r²SCAN run on PdZr4Mg in P4/mmm, tetragonal (remark: metallic, and in good metals electrons carry most of the heat) finished: bulk over shear modulus = 2.70, longitudinal sound speed = 4.41 km/s, transverse sound speed = 2.19 km/s, mean sound speed = 2.46 km/s, Debye temperature = 263 K, minimum lattice thermal conductivity = 0.63 W/(m K)
HSE06 run on Hf3PaNa4S8 in R-3m, rhombohedral finished: sizes of the largest moments within atomic spheres (Pa) = 0.73 μB
r²SCAN+rVV10 run on C6H6N2O5 in P-1, triclinic finished: computed least direct gap = 2.64 eV
r²SCAN run on Cu6PdGe2 in Immm, orthorhombic finished: plasma frequency = 5.42 eV, rms Fermi velocity = 7.98 ×10⁵ m/s, resistivity times mean free path = 14.3 ×10⁻¹⁶ Ω m², lowest plasma frequency = 3.42 eV, highest plasma frequency = 7.21 eV, resistivity times mean free path along best axis = 8.66 ×10⁻¹⁶ Ω m²
r²SCAN with spin–orbit coupling run on BaLaGaO4 in P21/m finished: valence spin splitting = 0.00 meV, valence spin splitting coefficient α = 0.00 eV Å, conduction spin splitting = 0.00 meV, conduction spin splitting coefficient α = 0.00 eV Å
r²SCAN+rVV10 run on CuClF in Pmmn, orthorhombic finished: mean electron mass = 18.00 m_e
r²SCAN run on SnCrPdO6 in P42nm, tetragonal finished: net moment = 0.00 μB/atom
r²SCAN run on Ir4NiMn3 in Pmmm, orthorhombic finished: field gradient Vzz (Ni) = 1.39 ×10²¹ V/m², field gradient's asymmetry (Ni) = 0.28, quadrupole coupling size (Ni) = 5.45 MHz, highest NQR line (Ni) = 2.76 MHz
r²SCAN shifted to the HSE06 gap run on AgPbAsS3 in P21/c finished: computed onset above band gap = 0.22 eV, onset of direct absorption at 10 per μm = 2.65 eV, direct absorption at 589 nm = 0.24 per μm, efficiency of an ideal solar cell 0.5 μm thick by direct absorption = 16.8 %
r²SCAN run on In2Ti6H in Fm-3m, cubic finished: electrons per atom (filled shells, Ti 3d) = 2.9, band centre from the Fermi level (filled shells, Ti 3d) = -1.27 eV, electrons per atom (filled shells, In 5s) = 1.2, band centre from the Fermi level (filled shells, In 5s) = -6.46 eV, electrons per atom (filled shells, In 5p) = 2.7, band centre from the Fermi level (filled shells, In 5p) = -2.53 eV
r²SCAN run on VAg2BaSeS3 in P1, triclinic finished: bulk modulus = 37 GPa
r²SCAN run on Tc2Ca6N6H in R-3, rhombohedral finished: states at the Fermi level per eV per atom of its element (Ca 3d) = 0.33, states at the Fermi level per eV per atom of its element (Tc 4d) = 1.21, states at the Fermi level per eV per atom of its element (N 2p) = 0.20, states at the Fermi level per eV per atom of its element (H 1s) = 0.003
r²SCAN+U shifted to the HSE06 gap run on Ca3CoAl4O10 in Pca21 finished: onset of direct absorption at 1 per μm = 4.68 eV, computed onset above band gap = 0.72 eV, onset of direct absorption at 10 per μm = 6.39 eV, direct absorption at 589 nm = 0.00 per μm, efficiency of an ideal solar cell 0.5 μm thick by direct absorption = 0.0 %
r²SCAN run on Pt4Ti3As4 in I-42m, tetragonal finished: energy of formation = -0.83 eV/atom
r²SCAN run on InTa2F11 in Ibam finished: mean electron mass = 4.10 m_e
r²SCAN run on MnMoV2 in P4/mmm, tetragonal finished: nearest neighbours (V–Mn) = 2.62 Å, nearest neighbours (V–Mo) = 2.63 Å
r²SCAN+rVV10 run on InMgCsCl6 in P312, trigonal finished: nearest neighbours (Mg–Cl) = 2.50 Å, nearest neighbours (In–Cl) = 2.53 Å, nearest neighbours (Cs–Cl) = 3.43 Å
r²SCAN run on Ac2Zn6Si3 in P-62m finished: electrons per atom (filled shells, Si 3p) = 3.6, band centre from the Fermi level (filled shells, Si 3p) = -3.43 eV
r²SCAN run on La2Rh4AgSb3 in P-4m2 finished: bulk modulus = 125 GPa
r²SCAN+U run on CuFeCr2O7 in P1 finished: mean electron mass = 3.10 m_e
r²SCAN run on Ni5CaSi3 in Cmcm, orthorhombic finished: resistivity times mean free path along worst axis = 23.3 ×10⁻¹⁶ Ω m²
r²SCAN run on BaSc2P4O14 in P-1, triclinic finished: electron mass (along b) = 5.7 m_e, electron mass (at 7° from c) = 12 m_e, electron mass (at 2° from the normal to the bc plane) = 26 m_e
r²SCAN run on AlB2-type Ga2Ca in P6/mmm, hexagonal finished: mean Bader basin volume (Ca) = 15.1 Å³, mean Bader basin volume (Ga) = 26.7 Å³
r²SCAN run on Zn3NiLa in Cmcm, orthorhombic finished: absorption of a small sphere in water (400 to 700 nm) = 18 μm²/μm³, absorption of a small sphere in water (700 to 1350 nm) = 4.9 μm²/μm³
r²SCAN run on TiLu2O5 in Pnma, orthorhombic finished: energy above hull = 15 meV/atom, cohesive energy = 7.13 eV/atom, density = 8.08 g/cm³
r²SCAN run on Al6AuDy2Si4 in R-3m, rhombohedral finished: volume = 19.5 Å³/atom; vs observed: volume 19.61 Å³/atom (293 K, diffraction)
HSE06 run on Hg2RbFr3F9 in P-3m1, trigonal finished: sizes of the largest moments within atomic spheres (Hg) = 0.16 μB, sizes of the largest moments within atomic spheres (F) = 0.12 μB
r²SCAN run on In7Ga5 in Pmm2 finished: volume = 22.9 Å³/atom
r²SCAN run on NaEuFeH6 in F-43m finished: mean Bader charge (Na) = 0.85 e, mean Bader charge (Eu) = 1.61 e, mean Bader charge (Fe) = 0.54 e, mean Bader charge (H) = -0.50 e
r²SCAN run on PdNi3Ti3 in P63/m, hexagonal finished: interband ε2 (0.5 eV) = 59, interband ε2 (0.75 eV) = 49, interband ε2 (1 eV) = 34, interband ε2 (1.25 eV) = 26, interband ε2 (1.5 eV) = 28, interband ε2 (2 eV) = 28
r²SCAN run on AgLa3SiSe7 in P63, hexagonal finished: electrons per atom (filled shells, Ag 4d) = 9.8, band centre from the valence band top (filled shells, Ag 4d) = -3.74 eV, electrons per atom (filled shells, La 5d) = 1.7, electrons per atom (filled shells, La 4f) = 0.2, band centre from the valence band top (filled shells, La 4f) = -1.23 eV, electrons per atom (filled shells, Si 3p) = 2.3
r²SCAN run on Ga2Rh2Ca in P4/nmm, tetragonal finished: electrons per atom (filled shells, Rh 4d) = 8.5, band centre from the Fermi level (filled shells, Rh 4d) = -2.33 eV, electrons per atom (filled shells, Ga 4s) = 1.2, band centre from the Fermi level (filled shells, Ga 4s) = -6.77 eV, electrons per atom (filled shells, Ga 4p) = 2.2, band centre from the Fermi level (filled shells, Ga 4p) = -2.97 eV